Computed values

At the MACE-MPA-0 (machine-learned potential) level, a 2D sheet of NbSeTe3W shows a formation energy per atom of -0.4 eV atom⁻¹.
At the PBE level, NiP2Zr (P4/nmm) shows an a-axis length of 3.612 Å, a unit-cell parameter c of 8.951 Å, a theoretical density of 6.024 g/cm^3, an average distance from each atom to its closest neighbor of 2.464 Å and a separation of the closest pair of atoms of 2.281 Å.
According to PET-MAD-S 1.6 (machine-learned potential), Sn substituting for Sb in chalcostibite CuSbS2 (Pnma) (1 in 8) has a substitution energy E_sub of -0.3 eV.
According to PBEsol, a neutral gallium vacancy (site 1 of 5) in AlGa5Sb6 (P3m1) (36-atom host supercell, chemical potentials taken from the elemental phases) has a formation enthalpy of 1.9 eV.
At the HSEsol level, a (010)-oriented N2OSiTi surface (Cc) (5.8 Å thick layer) shows a calculated minimum direct band gap of 3.214 eV.
At the PBEsol level, the (100) surface of GaSb (gallium antimonide) (I-4m2) (10.9 Å thick layer) shows an average distance from each atom to its closest neighbor of 2.856 Å, a slab thickness between the outermost nuclei of 9.009 Å and a separation of the closest pair of atoms of 2.852 Å.
According to PBEsol, a (010)-oriented CIrS4 surface (P2_1/c) (8.5 Å thick layer) has a workfunction of 5.0 eV.
According to MS2, a neutral tin vacancy in C3Si2Sn (P3m1) (24-atom host supercell, chemical potentials taken from the elemental phases) (remark: doubtful: it includes the strain energy of another functional's geometry) has a formation enthalpy of 4.7 eV.
According to PET-OMat-S (machine-learned potential), a (100)-oriented MoSi6W2 surface (Fmmm) (6.8 Å thick layer) has a γ_surf of 2.1 J/m2.
At the PBEsol level, a neutral P interstitial in In4GaP3As2 (Cm) (30-atom cell) (remark: doubtful: the moment doesn't fit the electron count, so bands are partly filled on this k-mesh) shows a net spin magnetization integrated over the cell of 0.731 μ_B and a largest atomic spin magnetic moment of 0.134 μ_B.
According to PBE, a (001)-oriented PdF2-type magnesium fluoride surface (4.9 Å thick layer) has an IP of 8.3 eV.
According to PBE+D3(BJ), a neutral sulfur vacancy (site 1 of 3) in Cd5S3Se3Zn (P3m1) (48-atom host supercell, chemical potentials taken from the elemental phases) (remark: doubtful: it includes the strain energy of another functional's geometry) has a formation enthalpy of 2.8 eV.
According to HSE06@PBE, rutile germanium dioxide (P4_2/mnm) has a calculated minimum direct band gap of 3.426 eV. Measurements on it find a band gap of 4.6 eV (rutile).
According to PBEsol, MgO4PtTi (Imma) has a formation energy per atom of -2.1 eV atom⁻¹.
At the PBE level, cubic boron phosphide shows an a-axis length of 4.546 Å, a theoretical density of 2.953 g/cm^3, an average distance from each atom to its closest neighbor of 1.969 Å and a B–neighbour distance averaged over the 4 closest atoms of 1.969 Å. Experimentally, it has a = 4.538 Å (zinc blende, single crystal, 100 K, single-crystal XRD) and a density of 2.97 g/cm³ (sphalerite, theoretical (X-ray) density).
According to PBE0@PBE, a neutral oxygen vacancy (4-fold site) in hexagonal yttrium oxide (P-3m1) ((0001)-oriented, in-plane biaxial strain of +1%, supercell size 30 atoms) has a calculated widest gap in the density of states around EF of 3.638 eV and a calculated HOMO-LUMO energy gap ΔEHL of 2.566 eV. Experiment gives undoped Y2O3 (Ia-3) a band gap of 5.6 eV (approximate value).
At the PBE level, a (0001)-oriented Co3Nb surface (P6_3/mmc) (4.1 Å thick layer) shows an average distance from each atom to its closest neighbor of 2.445 Å, a slab thickness between the outermost nuclei of 1.987 Å and a separation of the closest pair of atoms of 2.445 Å.
According to PBE, a (110)-oriented B2 ruthenium monosilicide surface (4.2 Å thick layer) has a γ_surf of 1.8 J/m2.
At the HSE06@PBE level, zinc-blende ZnS (F-43m) shows a calculated bandgap of 3.2 eV. Experiment gives it a band gap of 3.6 eV (sphalerite, at Γ).
At the PBEsol level, a (100)-oriented AuCu surface (Pmmn) (8.4 Å thick layer) shows a γ_surf of 1.5 J/m2.
At the PBE level, cubic lithium bismuthide shows an a-axis length of 6.727 Å. Experiment gives Li3Bi (Fm-3m) a = 6.708 Å (powder, X-ray diffraction).
According to r2SCAN+rVV10, nickel incorporated on the tin sublattice in Ba2O6SnTi (Fm-3m) (1/4 substitution) has a calculated widest gap in the density of states around EF of 1.761 eV and a calculated HOMO-LUMO energy gap ΔEHL of 0.288 eV.
According to PBE+D2, As2O3 (Fdd2) has a mean atomic volume of 17 A^3/atom. When As2O3 (P21/c) is measured, the volume is 15.41 Å³/atom (diffraction).
According to PET-MAD-S 1.6+D3(BJ) (machine-learned potential), S6Se2Sn3Zr (C2/m) has a bulk modulus of 36 GPa.